We ran r2SCAN on Y2NiZnSi2 (space group Pmm2, orthorhombic) and found that its lattice constant a is 4.000 Å, its lattice constant b is 4.073 Å, its lattice constant c is 6.978 Å, its density is 5.229 g/cm³, its mean distance to the nearest neighbour is 2.529 Å and its shortest distance from Zn to its first shell of neighbours is 2.370 Å.

When CsMgP (space group P4/nmm, tetragonal) is calculated with PET-OMat-S+D3(BJ) (machine-learned potential), the mean lattice thermal conductivity at 300 K is 3.379 W/(m K), the lattice thermal conductivity across the c axis at 300 K is 4.383 W/(m K), the lattice thermal conductivity along the c axis at 300 K is 1.371 W/(m K) and the mean lattice thermal conductivity at 300 K with a single isotope of each element is 3.413 W/(m K).

When Cu2Sb-type manganese aluminum germanide (at 10 GPa) is calculated with r2SCAN, the net magnetic moment is 0.74 μB per atom. In the lab, MnAlGe (Cu2Sb type, P4/nmm) at ambient pressure shows a saturation moment per atom of 0.567 μB (spontaneous moment).

When CaAuLi (space group Imm2, orthorhombic) (at 4.5 GPa) is calculated with r2SCAN+SOC, the volume is 19.8 Å³ per atom.

We ran HSEsol on AgHg2GaTe4 (space group I-42m, tetragonal) ((001) plane strained biaxially by +2.4%) and found that its computed smallest direct gap is 0.488 eV, its energy relative to the unstrained cell is 5.261 meV/atom and its mean in-plane stress, positive in tension is 1.089 GPa.

When Al3NP2 (space group P3m1, trigonal) is calculated with r2SCAN, the lowest optical phonon at the zone centre (negative if imaginary) is 99.87 cm⁻¹.

When hcp hafnium (space group P6_3/mmc, hexagonal) ((10-10) plane strained biaxially by +1%) is calculated with rMS-RPBEl, the volume is 22.3 Å³ per atom. In the lab, unstrained Hf (P63/mmc) shows a volume of 22.35 Å³/atom (diffraction).

When lithium oxide (Li2O) (space group P4_2/mnm, tetragonal) (+0.75% uniaxial deformation along [100]) is calculated with PBEsol (remark: without LO-TO splitting), the highest zone-center phonon frequency is 695 cm⁻¹. When unstrained Li2O (antifluorite, Fm-3m) is measured, the highest zone-centre phonon is 520 cm⁻¹ (powder, Raman spectroscopy).

When KSnH (space group Ama2, orthorhombic) ((001) plane strained biaxially by -2%) is calculated with LDA, the lowest optical phonon at the zone centre (negative if imaginary) is 41.70 cm⁻¹.

We ran r2SCAN on Ag2CuGaF6 (space group C2/m) and found that its volume is 13.5 Å³ per atom.

We ran r2SCAN on Rb2AuCuTe2 (space group C2/m, monoclinic) and found that its computed smallest direct gap is 1.703 eV.

When Ba2AsI (space group R3m, rhombohedral) is calculated with PBEsol, the volume is 40.2 Å³ per atom.

When Ga2AlP3 (space group I-4m2, tetragonal) is calculated with MS2, the computed smallest direct gap is 2.186 eV.

We ran r2SCAN-L on LiH3S2 (space group C2/m, monoclinic) (remark: doubtful) and found that its hole mass (harmonic mean over directions) is 1.535 m_e.

When SrPtP (space group P6_3/mmc, hexagonal) is calculated with HISS+SOC, the computed band gap is 0.00 eV.

When RhCuTe4 (space group P2/m, monoclinic) (-0.8% uniaxial deformation along [100]) is calculated with r2SCAN (remark: without LO-TO splitting), the highest zone-center phonon frequency is 223 cm⁻¹.

When Ta4Pt (space group R-3m, rhombohedral) is calculated with LDA, the density of states within about 0.2 eV of the Fermi level is 1.013 states/eV per atom.

We ran HSE06 on CsBaF3 (space group R3c, rhombohedral) and found that its density is 4.299 g/cm³, its mean distance to the nearest neighbour is 2.657 Å, its lattice constant a is 7.093 Å, its lattice constant c is 17.41 Å and its mean distance from the Cs site to its 6 nearest neighbours is 3.092 Å.

When Mn3ZnO4 (space group P-43m) is calculated with HISS (remark: not the ground state; doubtful), the computed band gap is 1.56 eV.

When SrMgIn4Pd2 (space group Immm, orthorhombic) is calculated with r2SCAN+SOC, the volume is 23.1 Å³ per atom.

When YInSe2S (space group Cc, monoclinic) is calculated with r2SCAN, the volume is 26.4 Å³ per atom.

When InGaO3 (space group Cmc21) (+0.75% uniaxial strain along [100]) is calculated with MACE-MPA-0+D3(BJ) (machine-learned potential), the energy relative to the unstrained cell is 0.391 meV/atom and the uniaxial stress, positive in tension is 1.304 GPa.

When RuPdZn2 (space group P4/mmm, tetragonal) is calculated with rSCAN, the density of states within about 0.2 eV of the Fermi level is 0.856 states/eV per atom and the mean Fermi velocity is 3.507 10⁵ m/s.

When Ta2Sn (space group P63/mmc) is calculated with HSEsol+SOC, the lowest optical phonon at the zone centre (negative if imaginary) is -96.79 cm⁻¹.